DFT results

| compound | space group | system | functional | remark | result | lab value |
|---|---|---|---|---|---|---|
| orthorhombic NiSi(011)/wurtz-stannite Cu2HgSiS4(010) stack, fit 2 | - | - | r²SCAN+rVV10 | - | minimum distance across the interface d_min 2.26 Å; dipole-induced potential shift at the interface 0.169 eV | - |
| hexagonal Tm(0001)/cubic TiN(100) stack | - | - | r²SCAN+rVV10 | - | work of separation W_sep 2.56 J m⁻²; minimum distance across the interface d_min 2.32 Å; work function difference (Tm minus TiN) 0.631 eV | - |
| fcc Au(111) contact to cubic LaAlO3(110) | - | - | r²SCAN+rVV10 with HSE06 band edges | this method failed a lab check: a barrier's change between two metals on one substrate | E_c − E_F at the interface 1.81 eV; E_F − E_v at the interface 3.06 eV | - |
| tetragonal Ni3P(100) contact to tetragonal BiOCl(001) | - | - | r²SCAN+rVV10 with HSE06 band edges | this method failed a lab check: a barrier's change between two metals on one substrate | E_c − E_F at the interface -0.314 eV; E_F − E_v at the interface 3.68 eV | - |
| Zr2CuAl5 | Pbam | - | r2SCAN | - | theoretical density 4.77 g/cm3; signed distance to the hull of all other phases (positive above) 1 meV/atom; E_coh 4.68 eV per atom; density of states at the Fermi level 0.26 per eV per atom | - |
| Pnma Ru2Si(001) on P4mm PbTiO3(100) | - | - | r²SCAN+rVV10 | - | minimum distance across the interface d_min 1.77 Å; dipole-induced potential shift at the interface 0.764 eV | - |
| cubic V3Si(110)/tetragonal BAsO4(100) stack | - | - | r²SCAN+rVV10 | this method failed a lab check: work of separation | work of separation W_sep 3.75 J m⁻² | - |
| rhombohedral LiTaO3(11-20) on a rhombohedral ZnPdF6(11-20) substrate | - | - | r²SCAN+rVV10 with HSE06 band edges | - | ΔE_v (LiTaO3 relative to ZnPdF6) 1.33 eV; ΔE_c (LiTaO3 relative to ZnPdF6) 2.68 eV | - |
| β-ThCl4(100) on a cubic Li2Se(111) substrate | - | - | r²SCAN+rVV10 with HSE06 band edges | - | ΔE_v (ThCl4 relative to Li2Se) -4.25 eV; ΔE_c (ThCl4 relative to Li2Se) -2.85 eV | - |
| Fm-3m Xe(110) on I-42d AgInSe2(110) | - | - | r²SCAN+rVV10 | - | work of separation W_sep 0.213 J m⁻²; minimum distance across the interface d_min 3.59 Å; dipole-induced potential shift at the interface -0.427 eV | - |
| cubic TiN(100)/cubic OsSi(100) stack | - | - | r²SCAN+rVV10 | this method failed a lab check: work of separation | work of separation W_sep 2.40 J m⁻² | - |
| NiAs-type nickel(II) telluride | P6_3/mmc | - | r²SCAN+rVV10 | - | average volume per atom 18.0 Å³/atom | volume = 18.45 Å³/atom (diffraction) |
| Fm-3m Pt(100) on P63/mmc MnAs(10-10) | - | - | r²SCAN+rVV10 | - | work of separation W_sep 3.36 J m⁻²; minimum distance across the interface d_min 2.38 Å; work function difference (Pt minus MnAs) 0.903 eV | - |
| orthorhombic Sb2S3(100)/cubic Ge(110) stack | - | - | r²SCAN+rVV10 | - | work of separation W_sep 0.787 J m⁻²; minimum distance across the interface d_min 2.27 Å; dipole-induced potential shift at the interface -0.330 eV | - |
| 1T-PtTe2(0001) contact to hexagonal Mg3BN3(10-10) | - | - | r²SCAN+rVV10 with HSE06 band edges | this method failed a lab check: a barrier's change between two metals on one substrate | E_c − E_F at the interface 1.34 eV; E_F − E_v at the interface 1.23 eV | - |
| hexagonal Ba4Ta2O9(10-10) on an orthorhombic ScAlN2(010) [wurtzite (10-10)] substrate | - | - | r²SCAN+rVV10 with HSE06 band edges | - | ΔE_v (Ba4Ta2O9 relative to ScAlN2) -1.03 eV; ΔE_c (Ba4Ta2O9 relative to ScAlN2) 0.362 eV | - |
| Au(111) bonded to AlF3(01−12) | - | - | r²SCAN+rVV10 with HSE06 band edges | - | E_c − E_F at the interface 2.33 eV | - |
| rhombohedral CaCN2(01-12) on a cubic ZnSe(100) substrate | - | - | r²SCAN+rVV10 with HSE06 band edges | - | ΔE_v (CaCN2 relative to ZnSe) -1.09 eV; ΔE_c (CaCN2 relative to ZnSe) 1.42 eV | - |
| δ-NbN(100) contact to tetragonal SnO2(100) | - | - | r²SCAN+rVV10 with HSE06 band edges | this method failed a lab check: a barrier's change between two metals on one substrate | E_c − E_F at the interface -0.398 eV; E_F − E_v at the interface 3.25 eV | - |
| F-43m InP(110) on Pnma LaLuO3(100) | - | - | r²SCAN+rVV10 | - | work of separation W_sep 1.36 J m⁻²; minimum distance across the interface d_min 2.13 Å; dipole-induced potential shift at the interface 1.10 eV | - |
| fcc Pt(111) contact to ferroelectric orthorhombic HfO2(110), fit 2 | - | - | r²SCAN+rVV10 with HSE06 band edges | this method failed a lab check: a barrier's change between two metals on one substrate | E_c − E_F at the interface 3.16 eV; E_F − E_v at the interface 2.88 eV | Pt on HfO2: Schottky barrier for electrons = 3.3 eV (film, from band gap minus valence band offset, XPS), Schottky barrier for holes = 2.8 eV (film, 298 K, insulator valence band top to Pt Fermi level, XPS valence band spectra) |
| fcc Pd(111) contact to orthorhombic InGaN2(010) [wurtzite (10-10)], fit 3 | - | - | r²SCAN+rVV10 with HSE06 band edges | this method failed a lab check: a barrier's change between two metals on one substrate | E_c − E_F at the interface 0.518 eV; E_F − E_v at the interface 1.08 eV | - |
| GaNbF6 | R-3 | - | an optimally tuned hybrid (PBE-based) | - | short-range HFX fraction α_SR (tuned) 57.4 %; WF spread Ω for the orbital used to tune the hybrid 4.29 Å² | - |
| YNiOs | Imma | partner: Cu(111), face: (1 0 1) | r²SCAN+rVV10 | - | adhesion energy per unit area on Cu(111) calculated with r2SCAN+rVV10 3.97 J m⁻² | - |
| β-Mo2N(100)/tetragonal W2B(211) stack | - | - | r²SCAN+rVV10 | - | work of separation W_sep 4.49 J m⁻²; minimum distance across the interface d_min 2.09 Å; work function difference (Mo2N minus W2B) -0.865 eV | - |
| junction between GaAs and Ga0.5625Al0.4375As on a (001) GaAs substrate | - | - | HSE06 with spin–orbit coupling | - | ΔE_c (Ga0.5625Al0.4375As relative to GaAs) 0.358 eV; ΔE_v (GaAs relative to Ga0.5625Al0.4375As) 0.254 eV; theoretical band gap of GaAs 1.30 eV; theoretical band gap of Ga0.5625Al0.4375As 1.92 eV | - |
| cubic MgSe2(100) on a rock-salt LiF(100) substrate | - | - | r²SCAN+rVV10 with HSE06 band edges | - | ΔE_v (MgSe2 relative to LiF) 5.20 eV; ΔE_c (MgSe2 relative to LiF) -3.99 eV | - |
| delafossite PtCoO2(0001)/hexagonal K3P(0001) stack | - | - | r²SCAN+rVV10 | this method failed a lab check: work of separation | work of separation W_sep 2.21 J m⁻² | - |
| Si0.59375Ge0.40625/Si0.3125Ge0.6875 on Si(001) | - | - | HSE06 with spin–orbit coupling | - | ΔE_c (Si0.3125Ge0.6875 relative to Si0.59375Ge0.40625) 0.110 eV; ΔE_v (Si0.59375Ge0.40625 relative to Si0.3125Ge0.6875) -0.291 eV; theoretical band gap of Si0.59375Ge0.40625 0.831 eV; theoretical band gap of Si0.3125Ge0.6875 0.651 eV | - |
| SrGa2Si2O8 | Pnma | - | r2SCAN | - | E_f -2.76 eV per atom | - |
| tetragonal CuMnAs(100)/orthorhombic Ag3AsS4(010) stack | - | - | r²SCAN+rVV10 | - | minimum distance across the interface d_min 2.33 Å; dipole-induced potential shift at the interface -0.880 eV | - |
| CsCl-type NdZn(110)/hexagonal ZnO(11-20) stack | - | - | r²SCAN+rVV10 | - | minimum distance across the interface d_min 2.24 Å; dipole-induced potential shift at the interface -1.16 eV | - |